First-principles data

CuBiS2 in Pnma; PBEsol; lowest q = 0 optical phonon frequency ν_opt (minus sign if imaginary) 25.28 cm-1; average lattice thermal conductivity at room temperature 2.779 W m-1 K-1; isotropic average of the lattice thermal conductivity tensor at room temperature in the absence of isotopic disorder 2.784 W m-1 K-1; vs experiment: thermal conductivity = 0.5 W/(m K) (300 K)
SnSi3Ge6 in Cm; SevenNet-0 (machine-learned potential); average volume per atom 24 Å³/atom
tetragonal TiPd2Zn in P4/mmm; TM; DOS within ~0.2 eV of EF 0.900 states/eV per atom; average Fermi velocity 2.710 10⁵ m/s
hexagonal Cu3In2Ge in P6/mmm; PBEsol; average volume per atom 17 Å³/atom
monoclinic WMo2S2Se4 in Cm, under uniaxial strain of -1.2% in the [010] direction; rVV10; average volume per atom 20 Å³/atom
rhombohedral BaSrHf2O6 in R3, at a pressure of 2.5 GPa; r2SCAN; theoretical Eg (direct) 5.226 eV
Te2Se in P63mc, +3% uniaxial strain along [1-100]; DSH; theoretical Eg (direct) 0.801 eV
tetragonal Nb2S in P4/nmm; optB88-vdW; DOS within ~0.2 eV of EF 0.678 states/eV per atom
tetragonal Ga2AsSb in P-4m2, under biaxial strain of +2.25% in the (001) plane; MVS; theoretical bandgap energy 1.2 eV; vs experiment: unstrained GaAs0.5Sb0.5 (alloy, F-43m): band gap = 0.81 eV
tetragonal PbGaAlS4 in P4/nbm; CAM-B3LYP; elastic stiffness constant C33 119.8 GPa; elastic stiffness constant C44 20.33 GPa; ν_VRH 0.272; longitudinal sound velocity vl (polycrystalline) 4.015 km s⁻¹; polycrystalline transverse sound velocity 2.246 km s⁻¹; Debye temperature (elastic) 257.2 K
trigonal Se in P3121, +4.5% biaxial strain in the (0001) plane; rev-vdW-DF2; lowest q = 0 optical phonon frequency ν_opt (minus sign if imaginary) 110.3 cm-1; c-axis phonon thermal conductivity κph at room temperature 3.410 W m-1 K-1; vs experiment: unstrained Se (P3221): thermal conductivity = 4.52 W/(m K) (along c, 300 K, recommended value from a compilation of measurements)
orthorhombic Cd2SnZn2Te5 in Imm2; r2SCAN; average volume per atom 34 Å³/atom
trigonal Rb2LiRhBr6 in P-3m1; PBEsol; low-frequency dielectric constant 8
YScSe2 in R3m; PBEsol; formation energy from the elements -1.8 eV atom⁻¹
Ag2CuIn in Imm2; HSE12s; theoretical bandgap energy 0.0 eV
tetragonal Be4SeTe3 in P-4m2; mBEEF; theoretical Eg (direct) 2.523 eV